CoB2SnO6 (R-3): calculated and measured properties

Lattice constant a
- measured: 4.723 Å (300 K, powder X-ray diffraction)
- calculated, PBE+U: 4.779 Å
- calculated, DFT-r2SCAN: 4.727 Å

Net moment
- measured: 0.213 μB (saturation moment per atom, powder, in a saturating field, 1.8 K, saturation magnetization in fields up to 14 T)
- calculated, DFT-PBEsol: 0.3 μB/atom
- calculated, PBE+U: 0.3 μB/atom
- calculated, DFT-r2SCAN: 0.3 μB/atom
- calculated, DFT-PBE: 0 μB/atom
- calculated, HLE16: 0.3 μB/atom
- calculated, LDA+U: 0.3 μB/atom
- calculated, r2SCAN+U: 0.3 μB/atom
- calculated, DFT-HSE06: 0.3 μB/atom

Lattice constant c
- measured: 14.911 Å (300 K, powder X-ray diffraction)
- calculated, PBE+U: 15.12 Å
- calculated, DFT-r2SCAN: 14.88 Å